Simulation summary

formula; space group; case; functional; remark; result; experiment
CoPd2Ni; P4/mmm; -; hybrid DFT (HSE06); doubtful: it relaxed to a cell whose proportions differ from the given one's by over 8%; calculated band gap 0.00 eV; -
Bi3SbS4Br4; P1; +2.4% biaxial strain in the (100) plane; B1WC; -; calculated band gap 2.14 eV; -
orthorhombic Y2Sc; Cmcm; -; DFT (PBEsol); -; ρ(300 K) 63.3 uOhm cm; -
triclinic CsTaOBrCl3; P1; -; DFT (r2SCAN); -; "calculated density 4.233 g/cc; average nearest-neighbor distance 2.396 Å; a 3.960 Å; b lattice parameter 6.873 Å; c lattice constant 8.176 Å; mean Cl NN distance 2.395 Å"; -
Cu2TiP2; P-3m1; -; DFT (r2SCAN); without LO-TO splitting; ω_max(Γ) 348 cm-1; -
trigonal Zr2S3Se; P-3m1; -; r2SCAN+D3(BJ); -; hole effective mass (harmonic mean over directions) 0.729 mₑ; -
cubic perovskite MgRbCl3; -; -; DSH; -; calculated band gap 7.41 eV; -
monoclinic CdHgSTe; Pm; -; Stillinger-Weber (force field); -; "G_H 20.91 GPa; Hill-averaged Young's modulus 55.04 GPa; highest phonon frequency at q = 0 for the cell used in the calculation 350.5 cm-1; Voigt-Reuss-Hill Poisson ratio ν_VRH 0.316; longitudinal acoustic velocity (polycrystalline average) 3.398 km s⁻¹; aggregate shear-wave velocity V_S 1.761 km s⁻¹"; -
cubic ScLaZnIn; F-43m; -; hybrid DFT (HSE06); -; "mean density of states in a window of roughly ±0.2 eV centred on E_F 0.570 states/eV per atom; mean Fermi speed 4.381 10⁵ m/s"; -
rhombohedral CuNiSn4; R-3m; -; r2SCAN+rVV10; -; mean density of states in a window of roughly ±0.2 eV centred on E_F 0.326 states/eV per atom; -
PtTe2; Fd-3m; -; DFT (PBEsol); -; cell volume per atom 28.6 Å3/atom; PtTe2 (P-3m1): volume 24.43 Å³/atom (diffraction)
monoclinic KNaMg2Sn4O10F2; C2/m; -; hybrid DFT (HSE06); -; cell volume per atom 16.0 Å3/atom; -